[PBEsol] Ti₅TlS₈ (space group C2/m), under biaxial strain of +1.2% in the (001) plane: electronic density of states near the Fermi level (within about 0.4 eV) = 0.593 states/eV per atom, strain energy per atom = 2.036 meV atom⁻¹, average in-plane stress (tensile positive) = 1.563 GPa
[LDA] Pd₂Pt₂GeSi₃ (space group Pm), [001] axis strained uniaxially by +3%: electronic density of states near the Fermi level (within about 0.4 eV) = 0.288 states/eV per atom
[PBE] Ag2CuIn (space group P3m1), at 4 GPa: electronic density of states near the Fermi level (within about 0.4 eV) = 0.291 states/eV per atom
[rev-vdW-DF2] PtSSe (space group P3̄m1), P3̄m1-ordered, unlike-pair fraction 12%: electronic density of states near the Fermi level (within about 0.4 eV) = 0.203 states/eV per atom
[r2SCAN] C36 NbCo2 (space group P63/mmc): electronic density of states near the Fermi level (within about 0.4 eV) = 1.418 states/eV per atom
[rSCAN] Nb₅ZrC₆ (space group R32), under 3 GPa (remark: doubtful: the average over energy may be far from the value at the Fermi level itself, and can even change the other way): electronic density of states near the Fermi level (within about 0.4 eV) = 0.685 states/eV per atom
[LDA] VNaO₂ (space group C2/m): electronic density of states near the Fermi level (within about 0.4 eV) = 0.569 states/eV per atom, highest spin magnetic moment among all atomic sites = 1.643 μB [experimental value: ordered moment = 0.98 μB (powder, for V)]
[PBE] CoNi3Si8 (space group Pm-3m), -1.5% biaxial strain in the (111) plane (remark: doubtful): electronic density of states near the Fermi level (within about 0.4 eV) = 0.182 states/eV per atom
[LDA] ordered NiP₀.₅As₀.₅ (space group Amm2): electronic density of states near the Fermi level (within about 0.4 eV) = 0.540 states/eV per atom
[r2SCAN] Sn₂Si₄C₃Ge₃ (space group P3m1), under 4 GPa: electronic density of states near the Fermi level (within about 0.4 eV) = 0.247 states/eV per atom
[LAK] MoWTi₂S₈ (space group P3m1): electronic density of states near the Fermi level (within about 0.4 eV) = 0.135 states/eV per atom
[r2SCAN] Al₅Ag (space group Pmmn), under 1.5 GPa: electronic density of states near the Fermi level (within about 0.4 eV) = 0.376 states/eV per atom
[PBE+D3(BJ)] WMo2ReS8 (space group Pmm2), -1.5% uniaxial strain along [001]: electronic density of states near the Fermi level (within about 0.4 eV) = 0.241 states/eV per atom, strain energy per atom = 2.394 meV atom⁻¹, σ (uniaxial, tension positive) = -2.935 GPa
[PBE] Ni₂Pt₃Fe (space group Pmmm): electronic density of states near the Fermi level (within about 0.4 eV) = 1.221 states/eV per atom, degree of spin polarisation around EF = -41.52 %, highest spin magnetic moment among all atomic sites = 3.005 μB
[PBEsol] NbRuCo2 (space group Pmm2), -0.5% uniaxial strain along [100]: electronic density of states near the Fermi level (within about 0.4 eV) = 1.070 states/eV per atom, strain energy per atom = 0.276 meV atom⁻¹, σ (uniaxial, tension positive) = -1.101 GPa
[PBE] Ga₁₃Ge₂ (space group R3̄m) (remark: doubtful): electronic density of states near the Fermi level (within about 0.4 eV) = 0.259 states/eV per atom